BaSrHf2O6 (Fm-3m), -0.5% biaxial strain in the (111) plane | DFT-PBE | volume: 14.6 Å³ per atom
HfSi5C6 (R3) | GFN1-xTB (tight binding) | volume: 12.0 Å³ per atom
hexagonal WSi2 (P6222) | PW91 | volume: 13.7 Å³ per atom; vs experiment: WSi2 (I4/mmm): volume 13.48 Å³/atom (diffraction)
In3Al2B3N8 (Pmm2) | PBE+D3(BJ) | volume: 13.3 Å³ per atom
Ge5Si (P3m1), -1% biaxial strain in the (0001) plane | PET-MAD-S 1.6 (machine-learned potential) | volume: 22.1 Å³ per atom
Y4Bi2NbSbSe14 (C2/m) | DFT-PBE | volume: 28.6 Å³ per atom
ordered MoS0.25Se1.75 (Pm), (001) in-plane biaxial strain of +1.5% | PBE+D3(BJ) | volume: 19.9 Å³ per atom
lead lanthanum tantalum oxide Pb2LaTaO6 (R-3) | MACE-MPA-0+D3(BJ) (machine-learned potential) | volume: 15.6 Å³ per atom